Computed values

Crystal & Symmetry & Case & Functional & Result & lab value \\
\hline
Cu$_{2}$AgAlNi$_{12}$ & P$\bar{1}$, no. 2 & +1.5% biaxial strain in the (010) plane & DFT (r2SCAN) & lattice constant a 4.385 angstrom; lattice parameter b 6.557 angstrom; length of lattice vector c 6.750 angstrom; D$_{calc}$ 8.873 g/cc; average nearest-neighbor distance ⟨d$_{NN}$⟩ 2.448 angstrom; shortest Ag–neighbor distance in the first coordination shell 2.544 angstrom & - \\
BTe$_{3}$O$_{3}$F$_{15}$ & P6$_{3}$/m, no. 176 & -1.5% biaxial strain in the (0001) plane & HSE06+D3 & lattice constant a 9.029 angstrom; length of lattice vector c 9.048 angstrom; D$_{calc}$ 3.778 g/cc; average nearest-neighbor distance ⟨d$_{NN}$⟩ 1.746 angstrom; shortest Te–neighbor distance in the first coordination shell 1.828 angstrom; d$_{max}$ from Te to its first coordination shell 1.874 angstrom & unstrained BTe3O3F15 (P63/m): a = 9.218, c = 9.207 Å (diffraction) \\